With r²SCAN, we obtain for AuAg2In [No. 22] a V/N of 18.3 Å³/atom.
In the lab, AgInSe2 (tetragonal chalcopyrite, I-42d) shows a longitudinal speed of sound of 3.296 km/s (ceramic, ultrasonic resonance interference) and a transverse speed of sound of 1.515 km/s (ceramic, ultrasonic resonance interference). With PET-OMat-S (machine-learned potential), we obtain for silver indium diselenide [No. 31] an isotropic shear modulus μ (Hill approximation) of 12.20 GPa, a Hill-averaged Young's modulus of 33.29 GPa, a maximum zone-centre phonon frequency ω_max of the modelled cell of 221.6 1/cm, a ν_VRH of 0.364, a longitudinal sound velocity v_l (polycrystalline) of 3.255 km/s and a shear sound speed (polycrystalline) of 1.505 km/s.
With r2SCAN+D3(BJ), we obtain for InGa3Te2Se2 [No. 160] (+1% biaxial strain in the (0001) plane, other dimensions held) a ⟨d_NN⟩ of 2.567 Å, a d_min(Se–first shell) of 2.539 Å and a largest Se–ligand distance in the first coordination shell of 2.543 Å.
Calculations on MnCr2Se4 [No. 2] (-2% biaxial strain in the (001) plane) with PBEsol yield a unit cell dimension a of 3.501 Å, a lattice parameter b of 6.109 Å, a c lattice constant of 6.829 Å, a mass density of 6.237 g cm⁻³, a ⟨d_NN⟩ of 2.477 Å and a d_min(Mn–first shell) of 2.542 Å.